Ga2SeS (R3m), R3m order with 50% unlike pairs | r²SCAN+D3(BJ) | average volume per atom: 23.1 Å³/atom
A15 Zr3Au | GGA-PBEsol | average volume per atom: 20.2 Å³/atom [measured: volume 20.64 Å³/atom (diffraction)]